Simulation summary

Mn4FeNi5 in P4/mmm by PET-OMat-S (machine-learned potential) (remark: without LO-TO splitting) -> ω_max(Γ) 256 cm^-1
zircon-type LuPO4 in I41/amd by PBE (remark: without LO-TO splitting) -> ω_max(Γ) 1020 cm^-1; vs measured: highest zone-centre phonon = 1069 cm⁻¹ (single crystal, polarized micro-Raman at room temperature)
HfSn3Te8 in R-3m by MACE-MPA-0 (machine-learned potential) (remark: without LO-TO splitting) -> ω_max(Γ) 146 cm^-1
ordered Cd0.5Zn0.5Te in R3m, #160, -1.5% isotropic strain within the (0001) plane by LDA (remark: without LO-TO splitting) -> ω_max(Γ) 185 cm^-1
CuBeN in P21/c by PET-MAD-S 1.6 (machine-learned potential) (remark: without LO-TO splitting) -> ω_max(Γ) 954 cm^-1
MnFe2 in P-3m1, -4.5% biaxial strain in the (0001) plane, other dimensions held by LDA (remark: without LO-TO splitting) -> ω_max(Γ) 336 cm^-1
t-ZrO2 by SevenNet-l3i5 (machine-learned potential) (remark: without LO-TO splitting) -> ω_max(Γ) 637 cm^-1; vs measured: highest zone-centre phonon = 648 cm⁻¹ (tetragonal, powder, Raman spectroscopy)
ZnSnSb2 in I-42d, +1.6% uniaxial strain along [001] by PBEsol (remark: without LO-TO splitting) -> ω_max(Γ) 200 cm^-1
intermetallic TiAl in P-6m2, #187, +2% isotropic strain within the (0001) plane by PET-OMat-S (machine-learned potential) (remark: without LO-TO splitting) -> ω_max(Γ) 339 cm^-1
TiNbN2 (titanium niobium nitride) in Pmm2, #25 by PET-MAD-S 1.6 (machine-learned potential) (remark: without LO-TO splitting) -> ω_max(Γ) 623 cm^-1
2H-WSe2 in P63/mmc, +1.2% biaxial strain in the (0001) plane by GFN1-xTB (tight binding) (remark: without LO-TO splitting) -> ω_max(Γ) 306 cm^-1; vs measured: unstrained WSe2 (P63/mmc): highest zone-centre phonon = 310 cm⁻¹ (resonant Raman scattering)
Ga3InSb4 in R3m by PET-OMat-S (machine-learned potential) (remark: without LO-TO splitting) -> ω_max(Γ) 206 cm^-1
1T-TiSe2 by optB88-vdW (remark: without LO-TO splitting) -> ω_max(Γ) 282 cm^-1
L10 FeNi in P4/mmm by PBE (remark: without LO-TO splitting) -> ω_max(Γ) 286 cm^-1
intermetallic LaCa in P4/mmm, #123 by r2SCAN (remark: without LO-TO splitting) -> ω_max(Γ) 151 cm^-1
AgCuCl2 in P3m1 by GFN1-xTB (tight binding) (remark: without LO-TO splitting) -> ω_max(Γ) 261 cm^-1
Mg2GeSiO6 in R3, #146 by MACE-MPA-0 (machine-learned potential) (remark: without LO-TO splitting) -> ω_max(Γ) 712 cm^-1
WSeTe, sheet by LDA (remark: without LO-TO splitting) -> ω_max(Γ) 288 cm^-1
Ca2ZrTiO6 in I4/m by BLYP (remark: without LO-TO splitting) -> ω_max(Γ) 782 cm^-1
Th2BiN2 (thorium bismuth nitride) in I4/mmm, #139, external pressure of 2 GPa by r2SCAN (remark: without LO-TO splitting) -> ω_max(Γ) 557 cm^-1
Ga3PAsSb in P3m1, #156, using the In3PAsSb cell parameters by LDA (remark: without LO-TO splitting) -> ω_max(Γ) 273 cm^-1
WVN2 in P4/mmm by PBEsol (remark: doubtful; without LO-TO splitting) -> ω_max(Γ) 498 cm^-1
ScH3O3 in P63, #173, using the YH3O3 cell parameters by PBEsol (remark: without LO-TO splitting) -> ω_max(Γ) 3460 cm^-1
BaCu3Ru4O12 in Im-3 by SevenNet-l3i5 (machine-learned potential) (remark: without LO-TO splitting) -> ω_max(Γ) 509 cm^-1